Simulation summary

monoclinic Tl4IrO4 in C2/m by optB86b-vdW (remark: doubtful: it includes the strain energy of another functional's geometry) -> formation energy -0.7 eV per atom
cubic Ba2ZrPtO6 in Fm-3m by GGA-PBEsol -> formation energy -2.5 eV per atom
tetragonal MnRu3Sn8 in P422 by GGA-PBEsol -> density of states within about 0.4 eV of the Fermi level 0.640 states/eV per atom, spin polarisation near the Fermi level -16.86 %, highest zone-centre vibration of the computed cell 251.6 cm⁻¹, largest spin moment on one atom 3.018 μB
hexagonal SrPd2Al3 in P6/mmm by GGA-PBEsol -> density of states within about 0.2 eV of the Fermi level 0.605 states/eV per atom
tetragonal ordered AgGe0.5Sn0.5 in P4/mmm by HISS -> calculated band gap 0.0 eV
orthorhombic PdGa in Pnma by GGA-PBEsol (remark: without LO-TO splitting) -> highest zone-center phonon frequency 222 cm⁻¹
orthorhombic Mg2In in Immm by HSE06 -> transverse speed of sound in a polycrystal 2.138 km/s, elastic Debye temperature 250.8 K
rock-salt KBr in Fm-3m by LDA -> volume 32 Å³ per atom [experiment: volume = 35.69 Å³/atom (diffraction)]
LaNb2Ir2 in Fmmm by r²SCAN -> lattice constant a 6.341 Å, lattice constant b 6.354 Å, lattice constant c 10.56 Å, density 11.07 g/cm³, mean distance to the nearest neighbour 2.757 Å, mean distance from Nb to its 4 nearest neighbours 2.584 Å
rhombohedral BaBi2Al2O7 in R32 by r2SCAN+rVV10 -> mean electron effective mass 0.86 electron masses
tetragonal NiSn2 in I4/mcm by PET-OMat-S (machine-learned potential) (remark: without LO-TO splitting) -> highest zone-center phonon frequency 160 cm⁻¹
tetragonal Sr4Zn in I4/m by r²SCAN -> volume 45 Å³ per atom
tetragonal PtCd3 in P4/mmm, lattice fixed to that of PtAu3 by HSE06 (remark: doubtful) -> mean Fermi velocity 11.34 10⁵ m/s
orthorhombic SnSi4C in Imm2, under 12 GPa by r²SCAN -> volume 17 Å³ per atom
orthorhombic Ir3Cu in Pmmm by r2SCAN+SOC -> density of states within about 0.2 eV of the Fermi level 0.880 states/eV per atom, mean Fermi velocity 3.688 10⁵ m/s
MgCd2Se3 in Cmc21, +2% biaxial strain in the (001) plane, other dimensions held by GGA-PBEsol -> energy relative to the unstrained cell 7.420 meV/atom, mean in-plane stress, positive in tension 2.081 GPa
MgPbSn2Te4 in P2/m, +4.5% biaxial strain in the (001) plane by SCAN -> energy relative to the unstrained cell 24.18 meV/atom, mean in-plane stress, positive in tension 2.649 GPa
ilmenite-type MnNiO3, (0001) biaxial strain, ε∥ = -3%, ε⊥ = 0 by HSE06+BSE -> binding energy of the lowest direct exciton 0.945 eV, energy of the lowest bright exciton 2.740 eV, refractive index at 589 nm with excitons 2.866
monoclinic KSnH in P21/m by TASK (remark: doubtful) -> hole mass (harmonic mean over directions) 0.870 m_e
tetragonal MgCd2S2Se in I-4m2 by r²SCAN -> lattice constant a 4.177 Å, lattice constant c 17.55 Å, density 4.255 g/cm³, mean distance to the nearest neighbour 2.522 Å
cubic MgLu3O in Pm-3m, +1% (111) biaxial strain by GGA-PBEsol -> lowest optical phonon at the zone centre (negative if imaginary) 96.77 cm⁻¹
trigonal Y3PdZn2 in P-3m1 by GGA-PBEsol -> elastic constant C33 136.1 GPa, elastic constant C44 33.25 GPa, Poisson's ratio (Hill average) 0.298, longitudinal speed of sound in a polycrystal 4.406 km/s, transverse speed of sound in a polycrystal 2.365 km/s, elastic Debye temperature 283.1 K
monoclinic InCuSnS3 in P21/m by GGA-PBEsol -> density 5.473 g/cm³, mean distance to the nearest neighbour 2.398 Å, lattice constant a 3.899 Å, lattice constant b 10.22 Å, lattice constant c 6.246 Å, β of the conventional cell 106.6 °
tetragonal CsKS in P42/mmc, lattice fixed to that of CsRbS by GGA-PBEsol (remark: without LO-TO splitting) -> highest zone-center phonon frequency 168 cm⁻¹
tetragonal AlPN2 in P-4m2 by TPSS -> density of states within about 0.2 eV of the Fermi level 0.232 states/eV per atom
tetragonal Zr5Nb3 in P4/mmm by PET-OMAD-S (machine-learned potential) (remark: without LO-TO splitting) -> highest zone-center phonon frequency 179 cm⁻¹
C15b Laves phase MgCu4Sn by LDA -> volume 14 Å³ per atom
zincblende ZnO, uniaxially strained by -2.4% along [110] by DD-RSH-CAM -> calculated band gap 3.7 eV [experiment: unstrained ZnO (zinc blende, F-43m): band gap = 3.27 eV]
tetragonal LiSr2CuO4 in P4/mmm by SG4 (remark: without LO-TO splitting) -> highest zone-center phonon frequency 580 cm⁻¹
orthorhombic ordered Cd0.5Mg0.5S0.25Te0.5Se0.25 in Amm2 by GGA-PBEsol (remark: without LO-TO splitting) -> highest zone-center phonon frequency 302 cm⁻¹
monoclinic KLa2RuO6 in C2/m by r²SCAN (remark: not the ground state) -> mean electron effective mass 1.25 electron masses
tetragonal BeZnSnSiAs4 in I-4 by r2SCAN-L -> formation energy -0.2 eV per atom